DFT results

Task: estimate the DFT-PBE result for ScPb2BiO6 (Amm2).
Answer: atomic volume 15 Å³ per atom

Task: estimate the PET-OMat-S (machine-learned potential) result for hexagonal HfN (hafnium nitride) (P63/mmc, no. 194).
Answer: atomic volume 12 Å³ per atom
In the lab, HfN (Fm-3m) shows a volume of 11.53 Å³/atom (diffraction).

Task: estimate the DFT-PBE result for BaFBr (F-43m) (at 4 GPa).
Answer: atomic volume 28 Å³ per atom
When BaFBr (P4/nmm) at ambient pressure is measured, the volume is 25.20 Å³/atom (diffraction).

Task: estimate the PET-OMat-S (machine-learned potential) result for Ge3SSeTe (P3m1) (-0.75% biaxial strain in the (11-20) plane).
Answer: atomic volume 24 Å³ per atom

Task: estimate the DFT-PBE result for rhombohedral In2 N8 Sc5 Y1 (R3m, no. 160) (+3% uniaxial strain along [11-20]).
Answer: atomic volume 12 Å³ per atom

Q: What does DFT-r2SCAN give for trigonal Hf2 Nb1 O6 (P-3m1, no. 164)?
A: The atomic volume is 11 Å³ per atom.

Q: What does PET-OMAD-S (machine-learned potential) give for hexagonal La1 Pt5 (P6/mmm, no. 191) (-0.8% uniaxial strain along [1-100])?
A: The atomic volume is 18 Å³ per atom.
Experiment gives unstrained La1 Pt5 (P6/mmm) a volume of 18.42 Å³/atom (diffraction).

Task: estimate the MACE-MPA-0 (machine-learned potential) result for orthorhombic Ba2 Sn1 (Pnma, no. 62).
Answer: atomic volume 43 Å³ per atom